Computed values

## LaAuS2 (P21/c)
r2SCAN results
calculated VBM–CBM gap: 2.58 eV

## CaMn(BO$_{3}$)$_{2}$ (R$\bar{3}$)
r2SCAN+U results
largest site-resolved magnetic moment: 2.66 μ_B
magnetisation μ$_{0M}$: 0.00 T
magnetic energy difference ΔE = E$_{other}$ − E$_{FM}$ (lowest-energy other order): -1 meV per magnetic atom

## TaNbB$_{2}$O$_{8}$ (I$\bar{4}$m2)
r2SCAN+rVV10 results
compression modulus: 296 GPa

## inverse perovskite Ca$_{3}$SnO
r2SCAN results
shear modulus: 52 GPa
elastic modulus: 121 GPa

## ErCl$_{3}$ (C2/m)
r2SCAN results
remark: 4f moments left out
magnetic moment per atom: 0.00 μB per atom

## NiTeSe (P$\bar{3}$m1)
a Pourbaix diagram (r2SCAN, with tabulated energies of ions and oxides) results
atomic fraction lost to dissolution or gas evolution at pH 0 and 0 V (excluding O and H): 67 %
volume ratio of oxygen-containing solid products to the parent phase at pH 0 and 0 V: 0.0
Pourbaix decomposition energy at pH 0 and 0 V: 0.19 eV atom⁻¹

## Na$_{2}$Te$_{7}$ (R$\bar{3}$)
r2SCAN+rVV10 results
theoretical density: 4.98 g/cm^3
energy relative to competing phases: 161 meV per atom
cohesive energy: 2.46 eV atom⁻¹

## W$_{2}$O$_{5}$F (P4/mmm)
PBE results
theoretical density: 6.76 g/cm^3
energy relative to competing phases: -4 meV per atom
cohesive energy: 6.46 eV atom⁻¹
DOS(E$_{F}$): 0.24 per eV per atom

## RbGeH$_{3}$ (P2$_{1}$/m)
derived from G0W0 with the Bethe-Salpeter equation (from r2SCAN) results
calculated absolute difference between the optical band gap and 3.9 eV: 0.04 eV

## chalcostibite CuSbS$_{2}$
r2SCAN, on the structure from r2SCANh results
ion-clamped dielectric constant from the r2SCAN meta-GGA: 11.64

## Y$_{4}$C$_{2}$Cl$_{5}$ (Immm)
r2SCAN+rVV10 results
E$_{f}$: -1.92 eV atom⁻¹

## CdTl$_{3}$ (Pm$\bar{3}$m)
r2SCAN results
volume: 28.2 Å³ per atom

## K$_{3}$NaFeCl$_{6}$ (P2$_{1}$/m)
r2SCAN+U+rVV10 results
remark: the magnetic order is undecided
magnetic moment per atom: 0.36 μB per atom

## MgAuAl (F$\bar{4}$3m)
r2SCAN results
magnetic moment per atom: 0.00 μB per atom

## Tl$_{3}$Fe$_{3}$O$_{3}$(BO$_{3}$)$_{2}$ (P321)
r2SCAN results
volume: 13.8 Å³ per atom

## PdCuAuZn$_{2}$ (P4/nmm), ISPIN = 1
r2SCAN results
E$_{f}$: -0.30 eV atom⁻¹

## Ni2FeS3 (R-3)
r2SCAN results
largest site-resolved magnetic moment: 3.23 μ_B
magnetisation μ$_{0M}$: 0.27 T

## Na$_{2}$AgTaTe$_{4}$ (P$\bar{4}$2m)
r2SCAN+rVV10 results
magnetic moment per atom: 0.00 μB per atom

## CoSnBr$_{5}$F (P2$_{1}$)
r2SCAN+U results
volume: 29.5 Å³ per atom

## FeB2 (P6/mmm)
r2SCAN results
shear modulus: 124 GPa
elastic modulus: 312 GPa

## BaGe6 (Im-3m)
a learned potential, on a structure that the potential relaxed and DFT didn't results
MLIP-relaxed volume (no DFT relaxation): 25.07 Å³ per atom
E$_{f}$ (MLIP energy and geometry, not DFT-relaxed): -0.075 eV atom⁻¹
ML-potential decomposition energy (negative if stable, structure relaxed by the potential and not by DFT): 175 meV per atom
measured: BaGe6 (Cmcm): volume 22.73 Å³/atom (293 K, diffraction)

## Zr$_{5}$Al$_{3}$B (P6$_{3}$/mcm), compare: mixture
LDA against the same mixture results
formation energy with respect to competing phases (LDA): 67 meV per atom

## K$_{2}$Na$_{2}$PdH$_{4}$ (Cmcm)
r2SCAN+rVV10 results
magnetic moment per atom: 0.00 μB per atom

## NaEuMo$_{2}$O$_{8}$ (I$\bar{4}$m2)
r2SCAN results
magnetisation μ$_{0M}$: 0.00 T
magnetic energy difference ΔE = E$_{other}$ − E$_{FM}$ (lowest-energy other order): -3 meV per magnetic atom